Computed values

Ba$_2$F$_2$ClI (space group P4mm) (uniaxially strained by -1% along [110]) was studied in PBEsol, where its static dielectric constant equals 8.9.
Within PBE, Cs$_2$BrI (space group P4/mmm) (-1.5% equibiaxial strain in (001)) is found to have a static dielectric constant of 9.0.
ScInO$_3$ (space group R-3) (+1% equibiaxial strain in (0001)) was studied in PBEsol, where its static dielectric constant equals 14.2.
K$_2$AuF$_5$ (space group Cmcm) was studied in PBE+D3(BJ) (remark: doubtful), where its static dielectric constant equals 4.4.
Within PBE+D3(BJ), LuOI (space group P4/nmm) (-2% biaxial strain in the (001) plane) is found to have a static dielectric constant of 12.6.
Within r2SCAN, MgGaAlSe$_4$ (space group I-4) (P = 1 GPa) is found to have a static dielectric constant of 8.0.
Within PBEsol, Li2PdO2 (space group Immm) (-0.75% uniaxial strain along [010]) is found to have a static dielectric constant of 11.9.
Within PBE, CdMgSSe (space group P3m1) (+1.5% equibiaxial strain in (0001)) is found to have a static dielectric constant of 8.9.
Within PBEsol, ilmenite-type lithium metaarsenate ((0001) plane strained biaxially by +1.6%, remaining dimensions unchanged) is found to have a static dielectric constant of 11.3.
Within r2SCAN, trisodium vanadate (space group I-42m) (+2.4% equibiaxial strain in (001)) is found to have a static dielectric constant of 5.4.
In$_3$AlGa$_2$P$_6$ (space group P31m) was studied in PBEsol (remark: doubtful), where its static dielectric constant equals 12.6.
Ga$_3$P$_2$As (space group Imm2) was studied in PBEsol (remark: doubtful), where its static dielectric constant equals 13.5.
Ga$_4$AsP$_3$ (space group P-43m) was studied in PBE (remark: doubtful), where its static dielectric constant equals 13.8.
Experimentally, unstrained KF (NaCl type, Fm-3m) has a static permittivity of 5.5 (infrared reflectivity oscillator fit). Within r2SCAN+D3(BJ)-ATM, rocksalt potassium fluoride (+2% uniaxial deformation along [001], cell otherwise fixed) is found to have a static dielectric constant of 5.6.
MgZnO$_2$ (space group P3m1) (+1.5% equibiaxial strain in (0001)) was studied in PBEsol, where its static dielectric constant equals 8.0.
WMoS$_4$ (space group P-6m2) (+0.5% equibiaxial strain in (0001)) was studied in PBE+D3(BJ), where its static dielectric constant equals 12.3.
Within PBEsol, La$_2$GeSiO$_7$ (space group Cm) is found to have a static dielectric constant of 12.6.
In experiments on unstrained MgO (periclase, Fm-3m), the static permittivity is 9.65 (at 1 MHz). Within LDA, magnesia (-2.4% uniaxial deformation along [111], cell otherwise fixed) is found to have a static dielectric constant of 8.8.
SnPtS4 (space group P2/m) was studied in PBE+D3(BJ) (remark: doubtful), where its static dielectric constant equals 17.1.
In the lab, TiO2 (I41/amd) shows a static permittivity of 31 (anatase). anatase TiO2 (space group I41/amd) was studied in PBEsol, where its static dielectric constant equals 48.4.
In experiments on unstrained CaTiO3 (Pnma), the static permittivity is 190 (single crystal, 295 K, dielectric measurement). calcium titanium oxide (space group P4mm) (with the lattice vectors of PbTiO$_3$) was studied in PBE, where its static dielectric constant equals 20.1.
Within PBE, ZrSi$_5$N$_8$ (space group R-3m) is found to have a static dielectric constant of 27.2.
Within PBEsol, BiGaO3 (space group P63/mmc) is found to have a static dielectric constant of 37.5.
When Ge3N4 (phase not stated) is measured, the static permittivity is 6.5 (film). Within PBEsol, germanium(IV) nitride (space group I-43d) is found to have a static dielectric constant of 12.3.